DFT results

| Crystal | Space group | Case | Method | Remark | Result | experimental value |
|---|---|---|---|---|---|---|
| Sb2Se2Te | No. 160 | nanosheet, 1 layer | r2SCAN+D3(BJ) | - | mean nearest-neighbour distance 2.902 Å; thickness d from the bottommost to the topmost atom 6.954 Å; a 4.096 Å | - |
| Ga8Se5S3 | P3m1 | As substituting for S (site 3 of 3), 1 in 9 | r2SCAN+D3(BJ) | doubtful | total spin moment ms of the cell 0.125 μB; maximum site-projected spin moment 0.029 μB | - |
| HInO2 | Pmn21 | (100) surface, 4.9 Å film | HSE06@PBE | - | E_vac − E_CBM 4.3 eV | - |
| InGa2Sb3 | Imm2 | - | PBE+D3(BJ) | - | calculated E_gap 0.0 eV | - |
| BiSbSe3 | - | nanosheet | LAK | - | E_vac − E_VBM 5.7 eV | - |
| VS2 | P-3m1 | sheet, 1 layer | PBE+D3(BJ) | - | mean nearest-neighbour distance 2.338 Å; thickness d from the bottommost to the topmost atom 2.953 Å; a 3.140 Å | - |
| In6P3SbAs2 | P31m | S substituting for P, 1 in 9 | MACE-MPA-0 (machine-learned potential) | - | substitution energy E_sub -0.3 eV | - |
| AgP2 | P21/c | Ge substituting for P (5-fold site), 1 in 16 | LDA | - | calculated gap between the highest occupied and lowest unoccupied levels 0.000 eV | - |
| Hf3ZrN4 | No. 221 | - | AM05 | - | electronic density of states near the Fermi level (within about 0.4 eV) 0.291 states/eV per atom | - |
| InGaAl2O6 | No. 8 | neutral O monovacancy (VO) (site 3 of 6), 30-atom cell, from the pure elements | SevenNet-0 (machine-learned potential) | doubtful: it relaxed to a cell whose proportions differ from the given one's by over 8% | defect formation energy 4.5 eV | - |
| Pt2STe | No. 160 | nanosheet, 1 layer | PBE | doubtful: it includes the strain energy of another functional's geometry | formation energy -0.2 eV/atom | - |
| GaAlAs2 | P3m1 | neutral Al vacancy, under -0.8% of biaxial strain in the (0001) plane, 36-atom cell | PBE+D3 | doubtful | total spin moment ms of the cell 0.007 μB; maximum site-projected spin moment 0.001 μB | - |
| Mg2ZnO3 | No. 15 | Cu replacing Zn (CuZn), 1 in 6 | SevenNet-0 (machine-learned potential) | - | substitution energy E_sub 1.8 eV | - |
| zinc blende ZnS | - | - | PET-OMat-S (machine-learned potential) | - | volume 20 Å^3/atom | volume 19.09 Å³/atom (diffraction) |
| WTe2 | Pmn21 | - | PBEsol | - | calculated E_gap 0.0 eV | WTe2 (1T' monolayer, Pmn21): band gap 0.06 eV (monolayer, film, doped, ARPES) |
| CsSbO2(001) | No. 15 | 7.1 Å film | PBEsol | - | mean nearest-neighbour distance 2.211 Å; vertical distance between the film's topmost and bottommost nuclei 5.401 Å; shortest interatomic distance 1.897 Å | - |
| Hf3TiC2N2 | P4mm | neutral C-on-N antisite (next to 5 Hf and 1 Ti), 32-atom cell, from the pure elements | PET-OMAD-S (machine-learned potential) | - | defect formation energy 1.9 eV | - |
| SnSiO4 | No. 65 | neutral Sn on the Si site (SnSi), 24-atom cell, from the pure elements | LDA | doubtful: it includes the strain energy of another functional's geometry | defect formation energy 3.2 eV | - |
| Ga3PAs2 | No. 8 | Cd replacing Ga (CdGa) (site 3 of 4), 16.7% Cd | r2SCAN | - | a 6.881 Å; lattice parameter b 11.95 Å; unit-cell parameter c 7.005 Å; mean dopant-site bond length (CN = 4) 2.571 Å; volumetric strain based on volume per atom 3.439 % | - |
| Cd2SeSO8 | No. 6 | Ag replacing Cd (AgCd) (site 2 of 2), 1 in 4 | r2SCAN | doubtful | total spin moment ms of the cell 1 μB | - |
| α-quartz GeO2 | P3121 | (0001) surface, 9.4 Å film | PBEsol | doubtful: it includes the strain energy of another functional's geometry | γ_surf 1.1 J m-2 | - |
| VSe2 | No. 164 | As replacing Se (As_Se), 1 in 18 | PET-OMat-S (machine-learned potential) | doubtful: it includes the strain energy of another functional's geometry | substitution energy E_sub 1.1 eV | - |
| TaNbAl6 | C2/m | Zn substituting for Al (next to 8 Al, 2 Nb and 2 Ta), 1 in 18 | SCAN | - | electronic density of states near the Fermi level (within about 0.4 eV) 0.191 states/eV per atom | - |
| Al2AsSb | Cm | - | MACE-MPA-0 (machine-learned potential) | - | bulk elastic modulus 62 GPa | - |
| Mn2Co3Ni3 | No. 115 | Cu replacing Ni (CuNi) (next to 4 Co, 4 Mn and 4 Ni), 16.7% Cu | PBE | - | a 3.591 Å; unit-cell parameter c 6.975 Å; mean dopant-site bond length (CN = 12) 2.529 Å; volumetric strain based on volume per atom 1.412 % | - |
| Ga5P3As2(11-20) | No. 160 | 7.9 Å film | LDA | doubtful: it includes the strain energy of another functional's geometry | γ_surf 0.9 J m-2 | - |
| KNaLi6Pb2O8 | No. 1 | - | MACE-MPA-0 (machine-learned potential) | - | formation energy -1.6 eV/atom | - |
| Na2AuAs | No. 63 | - | GW (G₀W₀@PBEsol) | - | calculated E_gap 0.6 eV | - |
| Al2GeSiO7 | Cm | Fe substituting for Si, 1 in 4 | PBEsol | - | substitution energy E_sub 6.5 eV | - |
| RuNiGe2 | P21 | (100) surface, 14.3 Å film | PBE | - | work function 4.4 eV | - |
| CoBi2SnO6 | No. 146 | neutral O monovacancy (VO) (site 2 of 2), 30-atom cell | PBEsol | - | average outward displacement of the defect's nearest neighbors -0.034 Å; largest displacement of a host atom 0.235 Å | - |
| MgSb2 | No. 11 | - | PBE | - | electronic density of states near the Fermi level (within about 0.2 eV) 0.323 states/eV per atom | - |